Computed values

We ran r²SCAN on pyrochlore Yb2Ti2O7 and found that its bulk modulus is 210 GPa. When it is measured, the bulk modulus is 219 GPa (high-pressure X-ray diffraction). We ran r2SCAN+rVV10, Reuss's bound, as under hydrostatic pressure on orthorhombic KCN (space group Pmmn) and found that its bulk modulus is 18 GPa. As measured, KCN (cubic, Fm-3m) has a bulk modulus of 14.3 GPa (single crystal, 298 K, derived from single-crystal elastic constants). When triclinic CuWO4 (space group P-1) is calculated with PBE+D3, Reuss's bound, as under hydrostatic pressure, the bulk modulus is 71 GPa. As measured, it has a bulk modulus of 139 GPa. When cubic CdTe is calculated with BLYP, the bulk modulus is 29 GPa. In experiments on CdTe (F-43m), the bulk modulus is 42 GPa (cubic ZnS type, mean cation polyhedral modulus, equals crystal's by symmetry). When wurtzite InN is calculated with r2SCAN0, the bulk modulus is 155 GPa. As measured, InN (P63mc) has a bulk modulus of 140 GPa (wurtzite, X-ray). We ran PBE on hcp Tm and found that its bulk modulus is 46 GPa. Experiment gives it a bulk modulus of 45.6 GPa (298 K). We ran MS2, Reuss's bound, as under hydrostatic pressure on α-BiB3O6 (space group C2) and found that its bulk modulus is 26 GPa. Measurements on it find a bulk modulus of 38 GPa (high-pressure powder XRD). When chalcopyrite AgGaSe2 is calculated with HSEsol, the bulk modulus is 62 GPa. In experiments on it, the bulk modulus is 65 GPa (chalcopyrite). We ran MS2 on reedmergnerite (NaSi3BO8) and found that its bulk modulus is 75 GPa. In the lab, NaSi3BO8 (P-1) shows a bulk modulus of 68.7 GPa (triclinic feldspar, B ordered in T1o, high-pressure powder X-ray diffraction). When rock-salt ZrN (space group Fm-3m) is calculated with OFR2, the bulk modulus is 255 GPa. As measured, ZrN (Fm-3m) has a bulk modulus of 216 GPa (single crystal, from measured single-crystal elastic constants). We ran r2SCAN0 on spinel Ge3N4 and found that its bulk modulus is 280 GPa. Experimentally, Ge3N4 (Fd-3m) has a bulk modulus of 322 GPa (laser ultrasonics). We ran LDA on delta-AlO(OH) (space group Pmn21) and found that its bulk modulus is 198 GPa. Measurements on it find a bulk modulus of 152 GPa (powder, static compression).